First-principles data

Within r2SCAN0+SOC, NaTaF6 (P42/mcm) is found to have a theoretical VBM–CBM gap of 9.64 eV.
When PtSe2 (1T, P-3m1) is measured, the band gap is 0.62 eV (film, bilayer, scanning tunneling spectroscopy). PtSe2 (P21/c) was studied in DFT (LDA), where its theoretical VBM–CBM gap equals 1.02 eV.
Sc2In2P3F3 (C2) was studied in GW (G0W0@PBE), where its theoretical VBM–CBM gap equals 1.20 eV.
Within DFT-HSE06, Au2InSn (P4/mmm) (keeping the Au2AgSn lattice) is found to have a theoretical VBM–CBM gap of 0.00 eV.
Ba2Pd2TeSeO12 (C2) was studied in HSE03, where its theoretical VBM–CBM gap equals 3.09 eV.
Sc2GeTe (P3m1) (P3m1 site ordering, fraction of unlike pairs = 38%) was studied in DFT (LDA), where its theoretical VBM–CBM gap equals 0.00 eV.
Mg2AgH5 (Cmcm) was studied in r2SCAN+D3(BJ), where its theoretical VBM–CBM gap equals 1.18 eV.
Zr3SiP (Cmcm) was studied in MGGAC, where its theoretical VBM–CBM gap equals 0.00 eV.
Within DFT-r2SCAN, Co2Pd3Ni3 (Pmmm) is found to have a theoretical VBM–CBM gap of 0.00 eV.
Within HSEsol, Nb2IrGa3 (R-3m) is found to have a theoretical VBM–CBM gap of 0.00 eV.
Al2TiO5 (Pnnm) (at a pressure of 5 GPa) was studied in DD-PBE0, where its theoretical VBM–CBM gap equals 6.70 eV.
Pb5CdSeTe5 (P3m1) (-2.4% biaxial strain parallel to (0001)) was studied in DFT-HSE06, where its theoretical VBM–CBM gap equals 0.69 eV.
Within HISS, La4Bi3Te (P2/c) (-0.5% biaxial strain parallel to (100)) is found to have a theoretical VBM–CBM gap of 0.00 eV.
Ta2Pt3S4Se6 (P3m1) was studied in HSE06+D3(BJ), where its theoretical VBM–CBM gap equals 0.00 eV.
Within DD-RSH-CAM, Cs2AuAs (Cmcm) is found to have a theoretical VBM–CBM gap of 1.79 eV.
ordered Cd0.75Zn0.25Se (R3m) was studied in DD-PBE0, where its theoretical VBM–CBM gap equals 1.53 eV.
TaTiVMo5 (I4mm) was studied in DFT (LDA), where its theoretical VBM–CBM gap equals 0.00 eV.
Within DFT-HSE06, Ga2Sb2NP3 (P3m1) (keeping the Ga2Al2NP3 lattice) is found to have a theoretical VBM–CBM gap of 0.00 eV.
Na2Sb2TeSe3 (P1) was studied in DFT (LDA), where its theoretical VBM–CBM gap equals 0.72 eV.
In the lab, N2 (Pa-3) shows an optical gap of 8.5 eV (film, 6 K, VUV absorption). Within HSE06+D3(BJ), N (P-1) is found to have a theoretical VBM–CBM gap of 9.01 eV.
Within TASK, MgCd5Te6 (C222) is found to have a theoretical VBM–CBM gap of 2.28 eV.
Within DFT-HSE06, BaSrCuP2 (Cmc21) (+2% biaxial strain parallel to (001)) is found to have a theoretical VBM–CBM gap of 0.00 eV.
A 2D sheet of WMo2S6 (+1.5% in-plane biaxial strain) was studied in HISS, where its theoretical VBM–CBM gap equals 1.86 eV.
In the lab, unstrained Ni2B (I4/mcm) shows a band gap of 0 eV (metallic, no gap). Ni2B (I4/mcm) (shear strain of +6.75% between the [001] and [100] directions) was studied in DFT-PBEsol, where its theoretical VBM–CBM gap equals 0.00 eV.
Within DFT (LDA), InAl2BAs4 (Cm) is found to have a theoretical VBM–CBM gap of 0.15 eV.
Within DFT-HSE06, TiWPtCu (Pm) is found to have a theoretical VBM–CBM gap of 0.00 eV.
MgYCu2 (P63/mmc) (at a pressure of 20 GPa) was studied in DFT-HSE06, where its theoretical VBM–CBM gap equals 0.00 eV.
Within DFT (LDA), V2GaB (P63/mmc) is found to have a theoretical VBM–CBM gap of 0.00 eV.
Mo2Mn (I4/mmm) was studied in DFT (LDA) (remark: not the ground state), where its theoretical VBM–CBM gap equals 0.00 eV.
Mg2PbZnS4 (P3m1) was studied in DFT-HSE06, where its theoretical VBM–CBM gap equals 2.05 eV.
C3H8ClNO4 (P21/c) was studied in HSE06+D3, where its theoretical VBM–CBM gap equals 8.24 eV.
InAl5SbAs5 (P3m1) (at a pressure of 1 GPa) was studied in PBEsol+SOC, where its theoretical VBM–CBM gap equals 0.34 eV.